Computed values

- Pt3AgCu4 (#25), -3% uniaxial deformation along [010]: r2SCAN cell parameter a 2.737 Å, lattice constant b 7.310 Å, unit-cell parameter c 5.479 Å, mass per unit volume 14.35 g/cm^3, mean nearest-neighbour (NN) spacing 2.592 Å, shortest Cu nearest-neighbour distance 2.574 Å
- Zr2S (#194), at 2.5 GPa: r2SCAN cell parameter a 3.420 Å, unit-cell parameter c 11.87 Å, mass per unit volume 5.924 g/cm^3, mean nearest-neighbour (NN) spacing 2.637 Å, shortest S nearest-neighbour distance 2.637 Å, first-shell S bond distance (max.) 2.637 Å
- TaMoAsP (#44): r2SCAN cell parameter a 3.309 Å, lattice constant b 3.374 Å, unit-cell parameter c 11.40 Å, mass per unit volume 9.987 g/cm^3, mean nearest-neighbour (NN) spacing 2.506 Å, shortest Ta nearest-neighbour distance 2.525 Å
- AlB4NP4 (#160), at 10 GPa: r2SCAN (remark: doubtful: the k-mesh, or the interpolation on it, may be too coarse) cell parameter a 3.077 Å, unit-cell parameter c 40.67 Å
- BaSrZrTaO6 (#129): r2SCAN cell parameter a 5.823 Å, unit-cell parameter c 8.241 Å, mass per unit volume 7.049 g/cm^3, mean nearest-neighbour (NN) spacing 2.192 Å, shortest Ba nearest-neighbour distance 2.912 Å, first-shell Ba bond distance (max.) 2.952 Å
- NbVBr6 (#225), at 1 GPa: r2SCAN cell parameter a 10.27 Å, mass per unit volume 3.825 g/cm^3, mean nearest-neighbour (NN) spacing 2.551 Å, shortest V nearest-neighbour distance 2.587 Å, first-shell V bond distance (max.) 2.587 Å, relative change in volume ΔV/V_0 -2.685 %
- NbPtIn (#189): r2SCAN cell parameter a 7.749 Å, unit-cell parameter c 3.095 Å, mass per unit volume 12.47 g/cm^3, mean nearest-neighbour (NN) spacing 2.788 Å
- Cu2ZnSnS4 (#121): HSE06 cell parameter a 5.423 Å, unit-cell parameter c 10.93 Å, mass per unit volume 4.539 g/cm^3, mean nearest-neighbour (NN) spacing 2.338 Å, shortest S nearest-neighbour distance 2.322 Å, first-shell S bond distance (max.) 2.417 Å [observed: a = 5.427, c = 10.848 Å (kesterite, powder, X-ray diffraction), density 4.567 g/cm³ (kesterite, powder, X-ray density, X-ray diffraction)]
- Pb6SSe4Te (#156), +1.2% equibiaxial strain in (0001): HSE06 cell parameter a 4.430 Å, unit-cell parameter c 21.19 Å, mass per unit volume 7.923 g/cm^3, mean nearest-neighbour (NN) spacing 3.090 Å, shortest S nearest-neighbour distance 3.030 Å, first-shell S bond distance (max.) 3.030 Å
- In3Al2PSb4 (#8): HSE06 cell parameter a 14.65 Å, lattice constant b 4.412 Å, unit-cell parameter c 10.80 Å, mass per unit volume 5.010 g/cm^3, mean nearest-neighbour (NN) spacing 2.617 Å, lattice parameter β (conventional cell) 119.6 degrees
- La2PdAs2 (#194), at 1.5 GPa: r2SCAN cell parameter a 4.379 Å, unit-cell parameter c 15.03 Å, mass per unit volume 7.105 g/cm^3, mean nearest-neighbour (NN) spacing 2.864 Å
- C6H3F5O3Se (P-1), at 1 GPa: r2SCAN+D3(BJ) cell parameter a 4.571 Å, lattice constant b 5.021 Å, unit-cell parameter c 16.82 Å, mass per unit volume 2.587 g/cm^3, mean nearest-neighbour (NN) spacing 1.278 Å, shortest Se nearest-neighbour distance 1.656 Å
- HfPdNi2Si4 (#6): PBEsol cell parameter a 5.310 Å, lattice constant b 3.663 Å, unit-cell parameter c 5.704 Å, mass per unit volume 7.880 g/cm^3, mean nearest-neighbour (NN) spacing 2.357 Å, lattice parameter β (conventional cell) 102.2 degrees
- Cs3K3As2 (#166): r2SCAN cell parameter a 7.181 Å, unit-cell parameter c 27.80 Å, mass per unit volume 2.672 g/cm^3, mean nearest-neighbour (NN) spacing 3.458 Å
- tetragonal zircon BiVO4 (I41/amd), +2.25% uniaxial strain along [001]: HSE06 cell parameter a 7.252 Å, unit-cell parameter c 6.564 Å, mass per unit volume 6.232 g/cm^3, mean nearest-neighbour (NN) spacing 1.820 Å, shortest V nearest-neighbour distance 1.708 Å, first-shell V bond distance (max.) 1.708 Å [observed: unstrained BiVO4 (I41/amd): a = 7.3, c = 6.457 Å (powder); unstrained BiVO4 (dreyerite, I41/amd): density 6.25 g/cm³ (X-ray)]
- K2BaMnV2O8 (#164), -2% equibiaxial strain in (11-20): r2SCAN cell parameter a 5.631 Å, unit-cell parameter c 7.210 Å, mass per unit volume 4.126 g/cm^3, mean nearest-neighbour (NN) spacing 1.926 Å, shortest V nearest-neighbour distance 1.676 Å, first-shell V bond distance (max.) 1.731 Å [observed: unstrained K2BaMnV2O8 (P-3m1): a = 5.734, c = 7.386 Å (293 K, diffraction)]